{"compound": "Si3Sn", "space_group": "Fm-3m", "method": "GFN1-xTB (tight binding)", "atomic volume [A^3/atom]": 17.1}
{"compound": "ZrMoSi2", "space_group": "R-3m", "method": "SCAN", "atomic volume [A^3/atom]": 17.2}
{"compound": "GaAlB2N4", "space_group": "Cm", "system": "+1.5% uniaxial strain along [001]", "method": "MACE-MPA-0 (machine-learned potential)", "atomic volume [A^3/atom]": 8.5}
{"compound": "SiGe", "space_group": "P-6m2", "method": "LDA", "atomic volume [A^3/atom]": 20.6}
{"compound": "bismuth ferrite (BiFeO3)", "space_group": "R3c", "system": "-1% biaxial strain in the (0001) plane", "method": "PET-OMat-S (machine-learned potential)", "remark": "not the ground state", "atomic volume [A^3/atom]": 12.8, "measured": "unstrained BiFeO3 (R3c): volume = 12.47 Å³/atom (295 K, diffraction)"}
{"compound": "AuAgSn8", "space_group": "C222", "method": "PET-OMat-S (machine-learned potential)", "atomic volume [A^3/atom]": 26.5}
{"compound": "TiTaAgCu2", "space_group": "I4mm", "method": "rev-vdW-DF2", "atomic volume [A^3/atom]": 15.1}
{"compound": "LaRh3Ga2", "space_group": "P6/mmm", "method": "PBEsol", "atomic volume [A^3/atom]": 17.1}
{"compound": "Pd3Ru2PtSi3", "space_group": "Amm2", "system": "+2% biaxial strain in the (001) plane", "method": "MACE-MPA-0 (machine-learned potential)", "atomic volume [A^3/atom]": 14.4}
{"compound": "CdZnS2", "space_group": "P3m1", "method": "Stillinger-Weber (force field)", "atomic volume [A^3/atom]": 22.1}
{"compound": "SnSeTe", "space_group": "P-3m1", "method": "PBE+D3(BJ)", "atomic volume [A^3/atom]": 28.3}
{"compound": "NaLiNbO2", "space_group": "P3m1", "system": "at 7.5 GPa", "method": "PBE", "atomic volume [A^3/atom]": 11.7}